Calculated properties

alpha-Zn₃P₂ in P4₂/nmc, tetragonal, (001) biaxial strain, ε_∥ = -3%, ε_⊥ = 0; r2SCAN; calculated E_g (direct) 0.553 eV [observed: unstrained Zn3P2 (tetragonal, P42/nmc): band gap 1.5 eV (direct)]
SbAsTe3 in C2/m; HSE06+D3(BJ) (remark: doubtful: the gap is so narrow that the bands may be crossed or inverted); calculated E_g (direct) 0.134 eV
CsPbSiO₃F in P6̄m2, hexagonal, same cell size and shape as CsPbCO₃F; PBEsol; calculated E_g (direct) 3.483 eV
Na₂TlPO₄ in I4̄2m, tetragonal; PBEsol; calculated E_g (direct) 3.492 eV
AcInOSe₂ in P4/nmm, tetragonal; RS-DDH; calculated E_g (direct) 2.026 eV
Ge₂Sn₃ZnO₆ in P4mm, tetragonal; rev-vdW-DF2; calculated E_g (direct) 1.222 eV
chalcopyrite ZnSnAs2 in I-42d, +1.5% biaxial strain in the (001) plane, other dimensions held; HSEsol; calculated E_g (direct) 0.390 eV [observed: unstrained ZnSnAs2 (chalcopyrite, I-42d): band gap 0.73 eV (at Γ)]
C₈H₆N₂O₂S₄ in P1̄, triclinic, at 3 gigapascals; rVV10; calculated E_g (direct) 0.830 eV
Cd₃Zn₃S₂Se₄ in P3m1, trigonal; HSE06; calculated E_g (direct) 1.799 eV; hole effective mass (harmonic mean over directions) 0.395 m_0
Y₄Te₃S₄ in C2/m, monoclinic; PBEsol; calculated E_g (direct) 1.356 eV
monoclinic Cu₂SiS₃ in Cc, monoclinic, at 5 gigapascals; SCAN+rVV10; calculated E_g (direct) 1.906 eV [observed: Cu2SiS3 (Cc) at ambient pressure: band gap 2.56 eV (powder)]
Sr₂CaMgCl₈ in Cmmm, orthorhombic, +1% equibiaxial strain in (100); r2SCAN; calculated E_g (direct) 5.467 eV
ordered TiSn₀.₅Si₁.₅C₃ in P1, triclinic; r2SCAN; calculated E_g (direct) 0.188 eV
Ba₂PbGe₂O₇ in I4/mmm, tetragonal, at 10 gigapascals; r2SCAN; calculated E_g (direct) 2.855 eV
CsBi2NbSe6 in C2/m; PBEsol; calculated E_g (direct) 0.723 eV
Pb₂SnS₃ in Amm2, orthorhombic, uniaxial strain ∥ [001]: -1%; LDA; calculated E_g (direct) 0.594 eV
RbKZnSe in F4̄3m, cubic, same cell size and shape as RbKZnTe; HSE06; calculated E_g (direct) 2.255 eV
Xe in Fm3̄m, cubic, at 4 gigapascals; evGW0@r2SCAN; calculated E_g (direct) 9.646 eV [observed: Xe (solid, Fm-3m) at ambient pressure: band gap 9.28 eV (exciton absorption spectrum)]
RbHg₂InTe₄ in I222, orthorhombic; HSE06; calculated E_g (direct) 2.120 eV
SrPdBr6 in R-3, -1% uniaxial strain along [1-100]; mTASK; calculated E_g (direct) 1.539 eV
ordered La₂Hf₀.₅Zr₀.₅O₅ in Amm2, orthorhombic; HSE06; calculated E_g (direct) 5.135 eV; median optical transition energy E_med 10.23 eV
SiCl₄ in I4̄3m, cubic; LDA (VWN); calculated E_g (direct) 5.847 eV
Mg₂Ge₂BiSb₃ in C2, monoclinic; HSEsol; calculated E_g (direct) 0.547 eV
InBPSb in P3m1, trigonal; HSE06; calculated E_g (direct) 1.200 eV